{"compound": "monoclinic TaSb₃O₈", "space_group": "Pc", "method": "r²SCAN+rVV10", "ΔEf [eV per atom]": -2.02}
{"compound": "orthorhombic NbPt₃", "space_group": "Pmmn", "method": "r²SCAN", "ΔEf [eV per atom]": -0.73}
{"compound": "Nb3Fe8Pt", "space_group": "R3m", "method": "r²SCAN", "ΔEf [eV per atom]": -0.10}
{"compound": "cubic Mg₂Pt", "space_group": "Fd-3m", "method": "r²SCAN", "ΔEf [eV per atom]": -0.73, "experiment": "Mg2Pt (I4/mcm): formation enthalpy -196 kJ/mol (at 298 K, by solution calorimetry)"}
{"compound": "monoclinic Bi₈In₃Nb₄SbO₂₈", "space_group": "P2/m", "method": "HSE06", "ΔEf [eV per atom]": -1.69}
{"compound": "monoclinic Na₂ZnSnO₄", "space_group": "P2/m", "method": "r²SCAN+rVV10", "ΔEf [eV per atom]": -1.88}
{"compound": "hexagonal Ba₂Ca₃Al₅Si₅", "space_group": "P-6m2", "method": "r²SCAN", "ΔEf [eV per atom]": -0.46}
{"compound": "hexagonal HfZrCu₂Ga₂", "space_group": "P-6m2", "method": "r²SCAN", "ΔEf [eV per atom]": -0.49}